Calculated properties

DFT-r2SCAN gives the (110) facet of HfVO₄ (I4₁md) (d_slab = 7.1 Å) (remark: doubtful: the gap is so narrow that the bands may be crossed or inverted) a theoretical bandgap of 0.11 eV.

GLLB-SC gives a sheet of Sn2Pt2S7Se (Cm) (2 layers) a theoretical bandgap of 2.07 eV.

DFT-PBEsol predicts that the (001) facet of Si₂C₃ (C2/m) (d_slab = 12.7 Å) has a theoretical bandgap of 0.00 eV.

DFT (LDA) predicts that a freestanding sheet of Ga₂TeSe (R3m) (thickness 1 layer) has a theoretical bandgap of 1.26 eV. As measured, GaTe0.5Se0.5 (alloy, monoclinic, C2/m) has a band gap of 1.8 eV (nanostructure, photoluminescence).

DFT-r2SCAN predicts that LiSbO₂ (P4mm) has a theoretical bandgap of 1.61 eV.

DFT-PBEsol predicts that Ga₃As₂Sb (Imm2) (remark: doubtful: the gap is so narrow that the bands may be crossed or inverted) has a theoretical bandgap of 0.05 eV.

DFT-PBEsol predicts that LiWO₃ (R3̄c) has a theoretical bandgap of 0.00 eV.

vdW-DF gives the (100) facet of CaPd₂As₂ (I4/mmm) (d_slab = 4.3 Å) a theoretical bandgap of 0.00 eV. Measurements on bulk CaPd2As2 (ThCr2Si2 type, collapsed tetragonal, I4/mmm) find a band gap of 0 eV (a metal, no gap).

DFT-HSE06 gives the (001) facet of zirconium titanate (P2/c) (d_slab = 12.7 Å) a theoretical bandgap of 3.84 eV. When bulk ZrTiO4 (alloy, Pbcn) is measured, the band gap is 3.65 eV (diffuse reflectance at room temperature).

DFT (LDA) predicts that the (11-20) surface of CuInS2 (P63/mmc) (9.8 Å film) has a theoretical bandgap of 0.74 eV. In experiments on bulk CuInS2 (phase not stated), the band gap is 1.45 eV (photocathode material).

DFT-HSE06 predicts that monoclinic Li2ZrO3 (C2/c) has a theoretical bandgap of 5.51 eV. When it is measured, the smallest direct gap is 5.5 eV (powder, UV-vis diffuse reflectance).

HSE06@PBE predicts that the (100) surface of BaZnPF (P4/nmm) (4.2 Å film) has a theoretical bandgap of 1.94 eV.

RPBE predicts that MoO3 (Pm-3m) has a theoretical bandgap of 0.00 eV. Experimentally, MoO3 (Pnma) has a band gap of 2.9 eV.

r2SCAN0 gives Ba₂TiSnO₆ (P4mm) a theoretical bandgap of 5.60 eV.

r2SCANh gives wurtzite SiGe a theoretical bandgap of 1.12 eV. As measured, Si0.5Ge0.5 (alloy, amorphous) has an optical gap of 1.45 eV (film, hydrogenated a-Si,Ge:H, about 50 at.% Ge, glow discharge, Tauc plot).

DFT-PBEsol gives the (001) surface of PdSn4 (Ccce) (6.4 Å film) a theoretical bandgap of 0.00 eV.